Calculated properties

MS2 predicts that Nb$_3$Se$_5$Cl$_7$ (P2$_1$/m) has a lattice constant a of 8.387 Å, a lattice constant b of 12.674 Å, a lattice constant c of 8.391 Å and a cell angle β of 110.27 degrees. DFT (LDA) gives delta′-LiAl$_3$ (Pm$\bar{3}$m) a lattice constant a of 3.964 Å. In experiments on LiAl3 (Pm-3m), a = 4.01 Å (δ' (L12)). revPBE+D3 predicts that Pb$_3$(B$_3$O$_7$)(NO$_3$) (Pnma) (remark: D3 may have made this false) has a lattice constant a of 10.436 Å, a lattice constant b of 8.092 Å and a lattice constant c of 11.185 Å. In the lab, it shows a = 10.348, b = 7.891, c = 11.212 Å (293 K, diffraction, on the paper's own axes). r2SCAN+D4 gives NdTe$_2$ (neodymium ditelluride) (P4/nmm) a lattice constant a of 4.504 Å and a lattice constant c of 9.102 Å. In the lab, it shows a = 4.413, c = 9.026 Å (diffraction). optB86b-vdW predicts that MgNi3C (Pm-3m) has a lattice constant a of 3.798 Å. Measurements on MgNi3C (Pm-3m) find a = 3.811 Å (cubic antiperovskite). PBE+D3 gives B$_6$P (boron subphosphide) (R$\bar{3}$m) a lattice constant a of 5.954 Å and a lattice constant c of 11.751 Å. As measured, B6P (R-3m) has a = 5.984, c = 11.85 Å (rhombohedral). r2SCAN-L predicts that B33 HfPt (Cmcm) has a lattice constant a of 3.408 Å, a lattice constant b of 10.341 Å and a lattice constant c of 4.289 Å. rVV10 gives AgGaTe$_2$ (silver gallium ditelluride) (I$\bar{4}$2d) a lattice constant a of 6.446 Å and a lattice constant c of 12.359 Å. Experiment gives it a = 6.301, c = 11.96 Å (chalcopyrite, 298 K). PBE0 predicts that Li$_3$BO$_3$ (trilithium borate) (P2$_1$/c) has a lattice constant a of 3.252 Å, a lattice constant b of 9.129 Å, a lattice constant c of 8.287 Å and a cell angle β of 101.28 degrees. PBE0 gives orthorhombic barium diiodide (Pnma) a lattice constant a of 8.927 Å, a lattice constant b of 5.403 Å and a lattice constant c of 10.773 Å. When it is measured, a = 8.922, b = 5.304, c = 10.695 Å (diffraction, on the paper's own axes). revPBE+D3 gives UAl3 (Pm-3m) a lattice constant a of 4.197 Å. Experiment gives it a = 4.262 Å (L1_2). r2SCAN+rVV10 predicts that K$_2$Mo$_2$O$_7$ (dipotassium dimolybdate) (P$\bar{1}$) has a lattice constant a of 6.908 Å, a lattice constant b of 7.180 Å, a lattice constant c of 7.478 Å, a cell angle α of 82.66 degrees, a cell angle β of 67.59 degrees and a cell angle γ of 85.27 degrees. DFT (r2SCAN) predicts that rock salt europium monotelluride has a lattice constant a of 6.524 Å. As measured, it has a = 6.597 Å. r2SCAN0 gives perovskite potassium zinc trifluoride (Pm$\bar{3}$m) a lattice constant a of 4.025 Å. As measured, it has a = 4.05 Å. revTPSS predicts that rock-salt AgCl (Fm-3m) has a lattice constant a of 5.527 Å. In the lab, it shows a = 5.54 Å. vdW-DF-cx gives L12 ThRh$_3$ a lattice constant a of 4.081 Å. Experimentally, it has a = 4.139 Å (Cu3Au type). RPBE predicts that Ba$_3$NiSb$_2$O$_9$ (P6$_3$mc) has a lattice constant a of 5.931 Å and a lattice constant c of 14.678 Å. Experimentally, it has a = 5.837, c = 14.392 Å (hexagonal elpasolite, X-ray diffraction). optB86b-vdW gives CoBr$_2$ (cobaltous bromide) (P$\bar{3}$m1) a lattice constant a of 3.688 Å and a lattice constant c of 6.007 Å. As measured, CoBr2 (P-3m1) has a = 3.728 Å (CdI2 type). BLYP gives BiTeI (bismuth tellurium iodide) (P3m1) (remark: it relaxed far from the starting structure) a lattice constant a of 4.564 Å and a lattice constant c of 11.639 Å. When it is measured, a = 4.339 Å. hybrid DFT (HSE06) gives type-I clathrate K$_4$Si$_{23}$ a lattice constant a of 10.282 Å. Experiment gives it a = 10.275 Å (clathrate I). revTPSS predicts that NaInTe$_2$ (I4/mcm) has a lattice constant a of 8.276 Å and a lattice constant c of 7.166 Å. As measured, it has a = 8.33 Å. rVV10 gives hausmannite (manganomanganic oxide) a lattice constant a of 5.785 Å and a lattice constant c of 9.483 Å. In the lab, it shows a = 5.76, c = 9.44 Å (hausmannite). DFT (r2SCAN) predicts that Na2O (Fm-3m) has a lattice constant a of 5.524 Å. As measured, it has a = 5.55 Å (fluorite, X-ray diffraction). AM05 predicts that spinel Tm$_2$CdS$_4$ has a lattice constant a of 11.044 Å. Measurements on it find a = 11.085 Å (experimental value from ICSD). r2SCANh gives Fe$_3$Si (triiron silicide) (Fm$\bar{3}$m) a lattice constant a of 5.650 Å. Experiment gives it a = 5.65 Å (D0_3, powder XRD). PBE+U predicts that skutterudite cobalt triantimonide has a lattice constant a of 9.112 Å. In experiments on it, a = 9.034 Å (skutterudite, 298 K). r2SCANh gives monoclinic CuMnO$_2$ a lattice constant a of 5.601 Å, a lattice constant b of 2.870 Å, a lattice constant c of 5.863 Å and a cell angle β of 103.97 degrees. In experiments on it, a = 5.592, b = 2.883, c = 5.892 Å (on the paper's own axes). AM05 predicts that CdMoTeO$_6$ (cadmium telluromolybdate) (P$\bar{4}$2$_1$m) has a lattice constant a of 5.281 Å and a lattice constant c of 9.249 Å. Experimentally, it has a = 5.284, c = 9.059 Å (diffraction). RPBE predicts that barite-type perchlorate of potash has a lattice constant a of 9.631 Å, a lattice constant b of 5.969 Å and a lattice constant c of 7.750 Å. Experimentally, it has a = 8.82 Å (oP24, on the paper's own axes). LAK gives tetragonal Nb$_5$Ge$_3$ a lattice constant a of 10.310 Å and a lattice constant c of 5.197 Å. When it is measured, a = 10.14, c = 5.15 Å (W5Si3 type). MS2 predicts that delta-molybdenum mononitride (P6$_3$mc) has a lattice constant a of 5.712 Å and a lattice constant c of 5.631 Å. When MoN (P63mc) is measured, a = 5.725, c = 5.608 Å (hexagonal, N superlattice). revPBE gives LaCuOS (P4/nmm) a lattice constant a of 4.027 Å and a lattice constant c of 8.647 Å. Measurements on LaCuOS (P4/nmm) find a = 3.996, c = 8.517 Å (powder, X-ray diffraction).